When MnHg₃Se₄ (space group P4̄3m, No. 215) is calculated with hybrid DFT (HSE06), the net magnetic moment μ is 0.62 μ_B/atom.

We ran N12 on MnCo₄Ga₃ (space group Pmmm, No. 47) (+2.4% isotropic strain within the (100) plane) and found that its near-Fermi-level density of states (DOS, window half-width ≈ 0.2 eV) is 0.537 states/eV per atom, its spin polarization around the Fermi energy is 39.33 % and its maximum local spin moment is 2.917 Bohr magnetons.

Experiment gives CdSe (F-43m) an electron mass of 0.119 m_e (film, doped, 10.5 nm, 4.2 K, cyclotron resonance). We ran AM05 on zinc-blende cadmium(II) selenide ((110) in-plane biaxial strain of +2.4%, no out-of-plane cell relaxation) and found that its CBM effective mass is 0.05 m₀.

When SnGeSe₂ (space group C2/m, No. 12) (+1% uniaxial deformation along [0001]) is calculated with DFT (r2SCAN), the unit cell dimension a is 7.090 Å, the b-axis length is 4.096 Å, the cell length c is 7.209 Å, the ρ_calc is 5.864 g/cm^3, the average nearest-neighbour interatomic distance is 2.879 Å and the distance from tin to the closest atom in its first coordination shell is 2.983 Å.

We ran PBEsol+U on anatase (titanium(IV) oxide) (-2% isotropic strain within the (001) plane) and found that its strain energy is 8.901 meV atom⁻¹ and its average in-plane stress (tensile positive) is -6.012 GPa.

We ran rev-vdW-DF2 on ZrSnS₂Te₂ (space group P3̄m1, No. 164) and found that its power reflection coefficient at 589 nm is 28.75 %, its refractive index at a wavelength of 589 nm is 2.821, its extinction coefficient at 589 nm is 1.113, its refractive index at a wavelength of 193 nm is 1.737 and its extinction coefficient at 193 nm is 2.165.

When V₅Ge (space group P6̄2m, No. 189) is calculated with DFT (PBEsol), the ΔEf is -0.01 eV/atom.

When TaCu₅ (space group P6̄2m, No. 189) is calculated with ADP (force field) (remark: doubtful: it relaxed to a cell whose proportions differ from the given one's by over 8%), the lowest zone-center optical phonon frequency (negative if imaginary) is 102.8 1/cm.

We ran DFT (r2SCAN) on Ba₂IrNiZn₆ (space group R3̄m, No. 166) (+2% uniaxial deformation along [11̄00]) and found that its unit cell dimension a is 6.759 Å, its cell length c is 16.67 Å, its ρ_calc is 7.034 g/cm^3, its average nearest-neighbour interatomic distance is 2.564 Å, its distance from nickel to the closest atom in its first coordination shell is 2.353 Å and its distance from nickel to the furthest atom in its first coordination sphere is 2.358 Å.

As measured, unstrained Fe3Si (Fm-3m) has a volume of 11.34 Å³/atom (diffraction). When D03 triiron silicide (-1.5% uniaxial deformation along [111]) is calculated with DFT (r2SCAN) (remark: doubtful), the atomic volume is 11.0 Å³ per atom.

When Ir₈Ni₃ (space group C2/m, No. 12) is calculated with PET-OMat-S (machine-learned potential), the lowest zone-center optical phonon frequency (negative if imaginary) is 75.23 1/cm.

We ran hybrid DFT (HSE06) on Cs₃SO₄F (space group I4/mcm, No. 140) and found that its computed energy band gap is 6.83 eV.

We ran DFT (PBEsol) on TaTiCoIn (space group P4mm, No. 99) and found that its ρ_calc is 10.51 g/cm^3, its average nearest-neighbour interatomic distance is 2.638 Å, its unit cell dimension a is 2.859 Å, its cell length c is 7.782 Å and its average Ta-site bond length (13 nearest neighbors) is 2.880 Å.

When CaZnSiGeN4 (space group I-4) is calculated with DFT (PBEsol), the computed energy band gap is 2.28 eV.

We ran hybrid DFT (HSE06) on La2Ru2GaSi (space group P4mm) (on the lattice of La2Ru2SnSi) and found that its near-Fermi-level density of states (DOS, window half-width ≈ 0.2 eV) is 0.726 states/eV per atom.

When BaMg₆Ag₄ (space group P6̄m2, No. 187) (+6.75% shear, axes [112̄0] and [0001]) is calculated with MACE-MPA-0 (machine-learned potential), the strain energy is 7.805 meV atom⁻¹ and the shear stress is 1.575 GPa.